DFT results

Formula; Symmetry; Case; Method; Remark; Result; measured
Ni7ZnBa8F32; P1; -; r2SCAN+U; the magnetic order is undecided; "max. atomic moment 1.73 Bohr magnetons; magnetisation μ0M 0.03 T; magnetic energy difference ΔE = E_other − EFM (lowest-energy other order) -25 meV per magnetic atom"; -
Al2PrSi2; P-3m1; -; DFT (PBEsol); -; bulk elastic modulus 80 GPa; -
La3Re2O10; C2/m; -; r2SCAN meta-GGA; -; "calculated density 7.87 g/cm³; energy relative to the most stable decomposition products -24 meV atom⁻¹; atomization energy per atom 6.54 eV per atom"; -
Al3RuZr2(21-30); P6_3/mmc; -; r2SCAN meta-GGA; -; workfunction 3.9 eV; -
SrZnO2; Pnma; -; HSE06 hybrid DFT; -; computed electronic band gap 3.9 eV; SrZnO2 (Pnma): band gap 3.95 eV (nanostructure, optical absorption edge)
PbHo5Te5; C2/m; -; r2SCANh; 4f moments left out; net magnetic moment μ 0.0 Bohr magnetons per atom; -
Zn2HgTe3; Cc; point defect H_i; the study of a defect in DD-RSH-CAM (with r2SCAN+rVV10's lattice and size correction); -; "DD-RSH-CAM acceptor transition level of the defect relative to the valence band maximum 1.20 eV; depth of the deepest CTL from the closest band edge (DD-RSH-CAM functional) 0.60 eV; DD-RSH-CAM donor ionization energy of interstitial hydrogen (level below EC) 0.60 eV; DD-RSH-CAM formation energy of H_i⁺ at the VBM referenced to H2 gas 1.12 eV"; -
MnZrSi(101); Pnma; -; r2SCAN meta-GGA; -; Ead (intact NH3, r2SCAN) -1.27 eV; -